According to B3PW91, β-InSe (P63/mmc) (+1.2% shear strain between [1-100] and [11-20]) has a calculated Eg (direct) of 1.578 eV. As measured, unstrained InSe (P63/mmc) has a band gap of 1.34 eV (single crystal, 17 K, optical absorption edge). According to DFT-r2SCAN, Al7P4Sb3 (R3, rhombohedral) (under biaxial strain of -1% in the (11-20) plane) has a directional harmonic mean hole mass ⟨1/mh*⟩⁻¹ of 0.352 m_e, a strain-induced change in total energy of 2.277 meV atom⁻¹ and a mean in-plane normal stress in the tension-positive convention of -1.536 GPa. At the rMS-RPBEl level, ZrNb2Ti3Ge2Si (Amm2) (+1.2% biaxial strain in the (010) plane) shows a N(E) within ~0.2 eV of EF of 0.331 states/eV per atom. According to DFT-PBEsol, Au8In (I4/mmm) (-2.25% uniaxial strain along [110]) has a calculated band-gap energy of 0.00 eV. According to DD-RSH-CAM, Ba2AgLiTe2F2 (P-4m2, tetragonal) has a calculated Eg (direct) of 3.409 eV and an optical transition energy (median) of 6.310 eV. According to DFT-PBEsol, Fe3Ge (Pm-3m) has a net magnetization of 1.56 Bohr magnetons per atom. Experimentally, it has a saturation moment per atom of 1.65 μB (cubic). At the r²SCAN+D3(BJ) level, Cs4IrS4 (C2/m) (+3% uniaxial strain along [100]) (remark: not the ground state) shows a net magnetization of 0.33 Bohr magnetons per atom. At the DFT-r2SCAN level, Pd3Zn (Fm-3m) shows a formation enthalpy of -0.31 eV/atom. According to DFT-r2SCAN, FeCoSi (Pnma) (+2.4% biaxial strain in the (010) plane, other dimensions held) has a net magnetization of 1.01 Bohr magnetons per atom. At the DFT-PBEsol level, Ca4SbBr5 (C2/m, monoclinic) (remark: doubtful) shows a ⟨ε∞⟩ of 4.329 and a directionally averaged long-wavelength refractive index of 2.080. At the DFT-r2SCAN level, Ir4AgCu (Amm2, orthorhombic) (-1.2% uniaxial deformation along [010]) shows a volume per atom of 14.2 Å³/atom. At the HSE06+D3 level, C4OS5 (Pc, monoclinic) shows a me* of 1.47 m_e. According to DFT-HSE06, AuAgZn2 (Fm-3m) has an incompressibility of 112 GPa. According to DFT-PBEsol, Cs2Li2RhO4 (Immm, orthorhombic) has a N(E) within ~0.2 eV of EF of 0.405 states/eV per atom, a spin polarisation near the Fermi level of -88.73 % and a maximum site-projected spin moment of 0.534 μB. At the DFT-r2SCAN level, wolframite-type FeWO4 (+2.25% (001) biaxial strain, out-of-plane dimension fixed) shows a net magnetization of 0.67 Bohr magnetons per atom. According to DFT-PBEsol, Nb4LiAlC2 (P-6m2, hexagonal) has a formation enthalpy of -0.37 eV/atom. At the DFT-HSE06 level, CsCl-type RhHf shows a N(E) within ~0.2 eV of EF of 0.569 states/eV per atom and a mean Fermi speed of 8.827 10⁵ m/s. At the LAK level, Sr4TiGeO8 (Cmmm, orthorhombic) (remark: doubtful: it includes the strain energy of another functional's geometry) shows a formation enthalpy of -3.06 eV/atom. According to MS-B86bl, Y3PdZn2Al3 (P-62m, hexagonal) has a N(E) within ~0.2 eV of EF of 0.684 states/eV per atom. According to DFT-r2SCAN, C12H30I4N2 (C2/m, monoclinic) (6 GPa) has a calculated Eg (direct) of 2.180 eV. At the CAM-B3LYP level, Cs2Ba2STe2 (C2/m) shows a calculated Eg (direct) of 5.405 eV. At the DFT-PBEsol level, CsGeH (P2_1/m, monoclinic) shows a directional harmonic mean hole mass ⟨1/mh*⟩⁻¹ of 0.902 m_e, an isotropic shear modulus μ (Hill approximation) of 6.94 GPa, an isotropic Young's modulus in the Voigt–Reuss–Hill (VRH) scheme of 17.74 GPa, a Voigt-Reuss-Hill Poisson ratio ν_VRH of 0.278 and a polycrystalline longitudinal sound velocity of 2.300 km s⁻¹. According to DFT-r2SCAN, PdS2 (Pnnm, orthorhombic) (under biaxial strain of +2.4% in the (100) plane) has a volume per atom of 18.1 Å³/atom. Experiment gives unstrained PdS2 (Pbca) a volume of 18.99 Å³/atom (diffraction). According to DFT-HSE06, Rb8SeSTe2 (P2/m, monoclinic) has a volume per atom of 46.7 Å³/atom.